Within GGA-PBEsol, delafossite ScCuO2 (space group R-3m) (-2.4% strain applied along the [1-100] axis) is found to have a lowest optical phonon frequency at Γ (imaginary shown as negative) of 133.4 cm^-1, a mean high-frequency relative permittivity of 6.175 and a n∞ (orientational average) of 2.485.

Within rVV10, hexagonal GaS (uniaxial [11-20] strain of +3%, laterally clamped) (remark: without LO-TO splitting) is found to have an ω_max(Γ) of 333 cm^-1. In the lab, unstrained GaS (hexagonal layered, P63/mmc) shows a highest zone-centre phonon of 360 cm⁻¹ (300 K, Raman spectroscopy).

MnCo2Pd (space group P4mm) was studied in r²SCAN+rVV10, where its density of states N(E) averaged over approximately EF ± 0.2 eV equals 0.661 states/eV per atom, its mean magnitude of the group velocity on the Fermi surface equals 3.233 10⁵ m/s, its DOS spin polarization near EF equals -59.57 % and its max. atomic spin moment ms equals 3.820 Bohr magnetons.

Cd3Hg2SeTe4 (space group I-4m2) was studied in SG4 (remark: doubtful: the gap is so narrow that the bands may be crossed or inverted), where its calculated smallest direct gap equals 0.031 eV.

Within r²SCAN, LaBiO2Br2 (space group P4mm) (on the lattice of LaBiO2Cl2) is found to have a mean nearest-neighbour distance of 2.605 Å and an avg. 1NN shell distance (Br site) of 3.315 Å.

ordered Sn0.375Si0.125Ge0.5 (space group Cm) (-1.5% strain applied along the [001] axis) was studied in r²SCAN (remark: without LO-TO splitting), where its ω_max(Γ) equals 346 cm^-1.

Within HSEsol, CaZn2AlSi (space group Imm2) is found to have a volume of 18.1 Å3/atom.

Sn3Ge8Pb (space group P3m1) was studied in rev-vdW-DF2 (remark: without LO-TO splitting), where its ω_max(Γ) equals 238 cm^-1.